First-principles data

| crystal | space group | system | method | remark | result | experimental value |
|---|---|---|---|---|---|---|
| CsRbLi₄BiSb | Pmm2, no. 25 | at 2 GPa | PBEsol | without LO-TO splitting | top optical phonon 414 cm-1 | - |
| Ba₃GeS₅ | P4̄3m, no. 215 | - | PBEsol | - | mean electronic relative permittivity 4.999; long-wavelength refractive index (mean over directions) 2.236; birefringence (extraordinary less ordinary index) 0.000 | - |
| Ba₂TlTaO₆ | Fm3̄m, no. 225 | - | r2SCAN+D3(BJ)-ATM | - | energy of formation -2.71 eV/atom | - |
| GaAl₃P₃As | Pm, no. 6 | - | LDA | - | energy of formation -0.54 eV/atom | - |
| ZnS | P6₃mc, no. 186 | +1% uniaxial strain along [1-100], other dimensions held | PET-OMAD-S (machine-learned potential) | - | energy relative to the unstrained cell 0.740 meV/atom; uniaxial stress, positive in tension 1.231 GPa | - |
| Si₂CGe | Fmm2, no. 42 | -2.4% uniaxial strain along [001] | LDA | - | volume 16.0 Å³/atom | - |
| Ta₂CoAl₃ | R3̄m, no. 166 | at 5 GPa | PBEsol | - | volume 14.0 Å³/atom | - |
| In2AlGaAs2Sb2 | Pm | - | QSGW | - | computed band gap 0.78 eV | - |
| NbVB₈ | C2/m, no. 12 | - | LDA | - | energy of formation -0.23 eV/atom | - |
| LiCuIn₂Te₄ | I4̄2m, no. 121 | - | B3LYP | - | volume 33.4 Å³/atom | - |
| Co₄AlIn₂Ge | Pmmm, no. 47 | - | r²SCAN | - | net moment 0.34 μB/atom | - |
| Hf₃Sc₃Ru₄Ga₂ | I4/mmm, no. 139 | - | optB88-vdW | - | density of states within about 0.4 eV of the Fermi level 0.346 states/eV per atom | - |
| YSeH | P6₃/mmc, no. 194 | - | PBEsol | - | energy of formation -1.50 eV/atom | - |
| InSiS₃ | P3̄1m, no. 162 | -0.5% biaxial strain in the (0001) plane | r2SCAN+D3(BJ) | - | energy relative to the unstrained cell 0.569 meV/atom; mean in-plane stress, positive in tension -0.857 GPa | - |
| HgMoO₄ | C2/c, no. 15 | +2.4% biaxial strain in the (100) plane, other dimensions held | DD-RSH-CAM | - | computed band gap 4.61 eV | - |
| AgScMnCl₆ | P312, no. 149 | on the lattice of KScMnCl6 | HSE06 | - | computed band gap 3.99 eV | - |
| Sr₂Ni₂Ru₂Si₃Ge | C2, no. 5 | +0.75% biaxial strain in the (001) plane | PBEsol | - | lowest optical phonon at the zone centre (negative if imaginary) 109.4 cm⁻¹ | - |
| elpasolite K₂LiAlH₆ | - | at 3 GPa | PBEsol | without LO-TO splitting | top optical phonon 1550 cm-1 | - |
| Co4CdInGe4 | C2/m | - | PET-OMat-S (machine-learned potential) | - | bulk modulus 115 GPa | - |
| La3As2S | Immm | - | HSE06 | - | elastic Debye temperature 303.7 K | - |
| MgTiZn | P4/nmm | on the lattice of MgHfZn | r²SCAN | without LO-TO splitting | top optical phonon 247 cm-1 | - |
| Fe2AlSi | P4/mmm | -3.6% biaxial strain in the (100) plane, other dimensions held | HSE06 | - | computed band gap 0.00 eV | - |
| FePt₂Sb | I4/mmm, no. 139 | - | r²SCAN | - | density of states within about 0.2 eV of the Fermi level 0.613 states/eV per atom; mean Fermi velocity 3.318 10⁵ m/s; spin polarisation near the Fermi level -34.17 %; largest spin moment on one atom 3.010 μB | - |
| Mg₃Sr | Fm3̄m, no. 225 | - | r²SCAN | - | longitudinal speed of sound in a polycrystal 4.578 km/s; transverse speed of sound in a polycrystal 2.581 km/s; elastic Debye temperature 280.9 K | - |
| CaRhSn₃ | I4mm, no. 107 | - | BEEF-vdW | - | computed band gap 0.00 eV | - |
| ZrAs2O6F2 | P-3m1 | at 2 GPa | HSE06+D3 | - | computed band gap 5.79 eV | - |
| YSeF | Pnma, no. 62 | - | PBEsol | - | volume 21.4 Å³/atom | volume 21.28 Å³/atom (diffraction) |
| CdSc₂SeTe₃ | P1, no. 1 | - | PET-OMat-S (machine-learned potential) | - | lowest optical phonon at the zone centre (negative if imaginary) 37.54 cm⁻¹ | - |
| Cs₂SeI₄ | I4/mmm, no. 139 | -1.2% biaxial strain in the (001) plane | r2SCAN+D3(BJ) | - | volume 50.0 Å³/atom | - |
| Cs₂InCl₅ | I4mm, no. 107 | - | PET-OMAD-S (machine-learned potential) | - | bulk modulus 10 GPa | - |
| BiSb3In4O12 | Pm | - | r²SCAN | - | energy of formation -1.51 eV/atom | - |
| Nb₂NiAl₃ | R3̄m, no. 166 | - | r²SCAN | - | volume 14.8 Å³/atom | - |